Task: estimate the r2SCAN result for columbium.
Answer: volume 18.0 Å³ per atom
As measured, it has a volume of 18.56 Å³/atom (diffraction).

Task: estimate the LAK result for Mg3Sb2 (P-3m1) (-3% biaxial strain in the (0001) plane).
Answer: volume 25.6 Å³ per atom
Experiment gives unstrained Mg3Sb2 (P-3m1) a volume of 26.18 Å³/atom (diffraction).

Q: What does PET-OMAD-S (machine-learned potential) give for NiCuAl2 (R3m)?
A: The volume is 13.0 Å³ per atom.

Task: estimate the PBEsol result for rosiaite (lead metaantimonate) ((0001) plane strained biaxially by +2%).
Answer: volume 14.9 Å³ per atom
As measured, unstrained PbSb2O6 (P-31m) has a volume of 14.49 Å³/atom (diffraction).

Q: What does optB86b-vdW give for aluminium arsenide?
A: The volume is 23.3 Å³ per atom.
In the lab, it shows a volume of 22.67 Å³/atom (diffraction).

Q: What does PET-OMAD-S (machine-learned potential) give for ZrNi2Si2 (Fmmm)?
A: The volume is 13.4 Å³ per atom.
Experiment gives ZrNi2Si2 (I4/mmm) a volume of 13.61 Å³/atom (diffraction).

Q: What does PBEsol give for LaLiGe (P63mc)?
A: The volume is 22.7 Å³ per atom.

Q: What does PBEsol give for Ti3AlGe (Pm-3m)?
A: The volume is 19.8 Å³ per atom.